DFT results

## Fe3CoTa4 (I4/mmm)
MACE-MPA-0 (machine-learned potential) results
mean atomic volume: 14.3 Å³/atom

## Mg2ZnAl (Pm)
MACE-MPA-0 (machine-learned potential) results
mean atomic volume: 19.1 Å³/atom

## Au2MgF12 (P-4m2), pressurized to 0.5 GPa
r²SCAN+D3(BJ) results
mean atomic volume: 14.7 Å³/atom

## MgZrTe2 (P63/mmc)
PET-OMAD-S (machine-learned potential) results
mean atomic volume: 24.4 Å³/atom

## SnCd2PbS4 (Pmmm)
SevenNet-l3i5 (machine-learned potential) results
mean atomic volume: 23.4 Å³/atom

## AlBiCl6 (R-3)
vdW-DF-cx results
mean atomic volume: 23.9 Å³/atom
observed: AlBiCl6 (P21/c): volume = 29.79 Å³/atom (diffraction)

## MoP2 (Cmc21), uniaxial strain ∥ [100]: -1.5%
GGA-PBEsol results
mean atomic volume: 14.2 Å³/atom

## CoAlGe (P42/mmc)
GGA-PBEsol results
mean atomic volume: 14.4 Å³/atom

## In2Au2AgNi (P3m1)
HSEsol results
mean atomic volume: 17.1 Å³/atom

## Au3Pd3Mo2 (Pmmn)
MACE-MPA-0 (machine-learned potential) results
mean atomic volume: 16.3 Å³/atom

## VKCs2F7 (P4/mbm)
PBE+U results
mean atomic volume: 20.6 Å³/atom

## SnC2N2Se2 (P-1)
rev-vdW-DF2 results
mean atomic volume: 21.2 Å³/atom